Computed values

Within DFT-PBEsol, cubic scandium mononitride is found to have an atomic volume of 11.2 Å^3/atom. Experimentally, it has a volume of 10.94 Å³/atom (diffraction).
CoAlO3 [R-3] was studied in PET-OMat-S (machine-learned potential), where its atomic volume equals 8.7 Å^3/atom.
2H-tungsten disulphide [P63/mmc] was studied in rev-vdW-DF2, where its atomic volume equals 18.0 Å^3/atom. When it is measured, the volume is 17.68 Å³/atom (diffraction).
Within MACE-MPA-0 (machine-learned potential), orthorhombic Na3Ba2SrP3 [Amm2] is found to have an atomic volume of 27.6 Å^3/atom.